Computed values

DFT-HSE06 run on Cd2Si2BiAs3 (C2) finished: magnetic moment per atom = 0.00 μ_B/atom
DFT-r2SCAN run on CsGa7 (R-3m) finished: magnetic moment per atom = 0.00 μ_B/atom
DFT-r2SCAN run on Os3Sc2Ta (#65) finished: magnetic moment per atom = 0.00 μ_B/atom
r2SCAN+U+rVV10 run on Br3KMn (#62) finished: magnetic moment per atom = 0.00 μ_B/atom
DFT-r2SCAN run on Ca3CrN3 (#63) finished: magnetic moment per atom = 0.00 μ_B/atom
DFT-HSE06 run on CaSn(BO3)2 (R-3) finished: magnetic moment per atom = 0.00 μ_B/atom
r2SCAN+U run on LaAgTiO4 (P4/nmm) finished: magnetic moment per atom = 0.00 μ_B/atom
DFT-r2SCAN run on GdNi2 (#227) finished: magnetic moment per atom = 2.35 μ_B/atom; vs expt.: saturation moment per atom = 2.307 μB (magnetization)
HSEsol run on chalcopyrite CdSnP2 (I-42d) finished: magnetic moment per atom = 0.00 μ_B/atom
DFT-r2SCAN run on BaP8 (#2) finished: magnetic moment per atom = 0.00 μ_B/atom
r2SCAN+U run on Al2V2O7 (C2/c) (remark: the magnetic order is undecided) finished: magnetic moment per atom = 0.18 μ_B/atom
DFT-r2SCAN run on AgHg2AlTe4 (I-42m) finished: magnetic moment per atom = 0.00 μ_B/atom
DFT-r2SCAN run on AgZnGaSe3 (Cm) finished: magnetic moment per atom = 0.00 μ_B/atom
r2SCAN+rVV10 run on AsInTeZn (#31) finished: magnetic moment per atom = 0.00 μ_B/atom
DFT-r2SCAN run on La7N2Sn3 (#65) finished: magnetic moment per atom = 0.00 μ_B/atom
DFT-HSE06 run on rubidium hexafluoromanganate(IV) (#186) (remark: the magnetic order is undecided) finished: magnetic moment per atom = 0.33 μ_B/atom
DFT-HSE06 run on AgCdGaTe3 (Cm) finished: magnetic moment per atom = 0.00 μ_B/atom
r2SCAN+rVV10 run on Co7Fe3 (#123) finished: magnetic moment per atom = 2.18 μ_B/atom
r2SCAN+rVV10 run on Ge4SiSe6 (Cc) finished: magnetic moment per atom = 0.00 μ_B/atom
DFT-r2SCAN run on AlCuTm (#189) (remark: 4f moments left out) finished: magnetic moment per atom = 0.00 μ_B/atom; vs expt.: saturation moment per atom = 1.57 μB (Fe2P type, printed per rare-earth atom)
DFT-r2SCAN run on O5Y2Zr (#63) finished: magnetic moment per atom = 0.00 μ_B/atom
DFT-r2SCAN run on N4Sc5 (#87) finished: magnetic moment per atom = 0.00 μ_B/atom
r2SCAN+U run on Al2O5V (#63) (remark: the magnetic order is undecided) finished: magnetic moment per atom = 0.12 μ_B/atom
r2SCAN+rVV10 run on BNbTa (#63) finished: magnetic moment per atom = 0.00 μ_B/atom